Computed values

* Rb3LaBr6 (space group C2/m), on the lattice of Rb3LaCl6: WC calculated lowest direct band-gap energy E_dir 4.407 eV
* ordered Cd0.75Hg0.25Te (space group R3m, No. 160), at a pressure of 2 GPa: HSE calculated lowest direct band-gap energy E_dir 1.050 eV [measured: Cd0.75Hg0.25Te (alloy, F-43m): optical gap 1.15 eV (film, electrodeposited as x = 0.72, annealed at 300 C with Hg loss, optical absorption)]
* AlAs, (001) in-plane biaxial strain of -1.5%: HSE calculated lowest direct band-gap energy E_dir 2.968 eV [measured: unstrained AlAs (F-43m): smallest direct gap 3.02 eV (300 K)]
* CdInAlSe3Te (space group P1), +2.4% uniaxial strain along [100]: HSE calculated lowest direct band-gap energy E_dir 2.140 eV
* Cs2SeI4 (space group I4/mmm, No. 139), at the lattice parameters of Cs2TeI4: GGA-PBEsol calculated lowest direct band-gap energy E_dir 1.608 eV
* GeCu2O4 (space group C2/c, No. 15): B1WC calculated lowest direct band-gap energy E_dir 3.107 eV, max. atomic spin moment ms 0.688 μB [measured: GeCu2O4 (I41/amd): ordered moment 0.89 μB (for Cu, 2 K, neutron powder diffraction)]
* TiZrHfTeO5 (space group P1, No. 1): r2SCAN+D3(BJ) calculated lowest direct band-gap energy E_dir 1.781 eV
* ordered Ge0.125Si0.875 (space group P-4m2, No. 115): HSE calculated lowest direct band-gap energy E_dir 1.274 eV
* ordered CdGeAs0.5P1.5 (space group C2, No. 5), uniaxially strained by +2% along [100], zero transverse strain: SG4 calculated lowest direct band-gap energy E_dir 0.487 eV
* NbAlSr2O6 (space group I4/m, No. 87), uniaxially strained by +2.4% along [110], zero transverse strain: HSE calculated lowest direct band-gap energy E_dir 4.452 eV
* ordered BeCdZn0.5Hg0.5S3 (space group Cm, No. 8), [100]–[010] shear strain: +0.75%: DD-r2SCANH calculated lowest direct band-gap energy E_dir 2.803 eV
* chalcopyrite SnCdAs2: HSE calculated lowest direct band-gap energy E_dir 0.283 eV [measured: band gap 0.26 eV (chalcopyrite, 0 K)]
* KInO2 (space group R-3m): GGA-PBEsol calculated lowest direct band-gap energy E_dir 2.382 eV
* Cs2LiInF6 (space group P-3m1), +1.5% shear strain between [11-20] and [0001]: DD-r2SCANH calculated lowest direct band-gap energy E_dir 11.21 eV
* BiGaMg2O6 (space group R3, No. 146), (10-10) in-plane biaxial strain of -4.5%: GW (G0W0@HSE06) calculated lowest direct band-gap energy E_dir 3.776 eV
* ordered Cs0.5Rb0.5Te (space group Pmc2_1, No. 26): DD-r2SCANH calculated lowest direct band-gap energy E_dir 2.452 eV
* antifluorite Mg2Si: HSE calculated lowest direct band-gap energy E_dir 2.615 eV [measured: smallest direct gap 2.17 eV (roughly, at 77 K, by reflectivity)]
* BeMgGe2P4 (space group I-4, No. 82): HSE calculated lowest direct band-gap energy E_dir 2.001 eV
* GeC (space group R-3m, No. 166), (0001) in-plane biaxial strain of -1.5%, no out-of-plane cell relaxation: HSE12s calculated lowest direct band-gap energy E_dir 3.009 eV
* KNaCdS2 (space group P2/c), on the lattice of KAgCdS2: r2SCAN+rVV10 calculated lowest direct band-gap energy E_dir 2.010 eV
* Ca3Ti2O7 (space group I4/mmm), on the lattice of Sr3Ti2O7: HSE calculated lowest direct band-gap energy E_dir 3.804 eV [measured: unstrained Ca3Ti2O7 (Cmc21): band gap 3.94 eV (single crystal, 300 K, optical absorption)]
* wurtzite ZnTe (space group P63mc): HSE calculated lowest direct band-gap energy E_dir 2.252 eV [measured: ZnTe (P63mc): band gap 2.3 eV (nanostructure, micro-photoluminescence of single nanowires at room temperature)]
* ZnBr3 (space group C2, No. 5), at the lattice parameters of HgBr3: HSE (remark: doubtful: it relaxed to a cell whose proportions differ from the given one's by over 8%) calculated lowest direct band-gap energy E_dir 3.660 eV
* stannite Cu2ZnSiTe4 (space group I-42m), +2.4% biaxial strain in the (100) plane: HISS+SOC calculated lowest direct band-gap energy E_dir 1.237 eV, E_strained − E_unstrained 6.963 meV atom⁻¹, mean biaxial stress (tension positive) 1.704 GPa [measured: unstrained Cu2ZnSiTe4 (tetragonal, I-42m): band gap 1.47 eV]